DFT results

* Bi8OsSb3S16Br4 (C2/m, monoclinic): r²SCAN+rVV10 formation energy -0.44 eV per atom
* La3Sn2O (Pnma, orthorhombic): r2SCAN formation energy -1.62 eV per atom
* Ta2GaH (P63/mmc, hexagonal), non-spin-polarized: r2SCAN formation energy -0.16 eV per atom
* MoBe16Sn7Ge8As32 (P-4): r2SCAN formation energy -0.21 eV per atom
* Mn3Al5 (P4/mmm), no spin: r2SCAN formation energy -0.01 eV per atom
* bismuth tungstate (Bi2WO6) (Aea2, orthorhombic): r²SCAN+rVV10 formation energy -1.90 eV per atom [lab value: Bi2WO6 (Pca21): formation enthalpy -1441 kJ/mol (oxide-melt solution calorimetry)]
* strontium orthostannate (Sr2SnO4) (P42/ncm, tetragonal): r2SCAN formation energy -2.64 eV per atom
* scandium monocarbide (ScC) (I4/mmm, tetragonal): r2SCAN formation energy -0.19 eV per atom
* ilmenite-type NiMnO3 (R-3): r2SCAN formation energy -1.75 eV per atom
* Ir4Sn5 (P-4c2, tetragonal): r²SCAN+rVV10 formation energy -0.23 eV per atom
* Sr8Y3Cu8ScNb4O32 (P1): r²SCAN+U formation energy -2.69 eV per atom
* PuMnGe (P63/mmc, hexagonal): r2SCAN formation energy -0.55 eV per atom